orthorhombic BaNb2O6 [#51] was studied in HSE06, where its volume per atom equals 14.0 A^3/atom. In experiments on BaNb2O6 (P21/c), the volume is 13.86 Å³/atom (diffraction).
Within r²SCAN+rVV10, Y5P4S [I4/mmm] is found to have a volume per atom of 22.4 A^3/atom.
Within HSE06, tetragonal CuMg2GaS4 [#121] is found to have a volume per atom of 20.8 A^3/atom.
triclinic Pd13B2 [#2] was studied in r2SCAN, where its volume per atom equals 14.1 A^3/atom.
Within HSE06, monoclinic Sr3CaSn4O12 [#6] is found to have a volume per atom of 13.0 A^3/atom.
Within r2SCAN, monoclinic Ta11WSi24 [#5] is found to have a volume per atom of 14.3 A^3/atom.
Within r2SCAN, Zr3Cu4Si4 [Immm] is found to have a volume per atom of 14.8 A^3/atom.
Within r2SCAN, tetragonal Fe31Pd32Si [#139] is found to have a volume per atom of 13.7 A^3/atom.
Within r²SCAN+rVV10, cubic CoO [#225] is found to have a volume per atom of 9.4 A^3/atom. As measured, it has a volume of 9.68 Å³/atom (diffraction).
Within r2SCAN, hexagonal Lu3In [#194] is found to have a volume per atom of 26.4 A^3/atom.
Within rev-vdW-DF2, rhombohedral NdIrBr [#166] is found to have a volume per atom of 28.1 A^3/atom.
monoclinic InSe2 [#12] was studied in r²SCAN+rVV10, where its volume per atom equals 26.1 A^3/atom.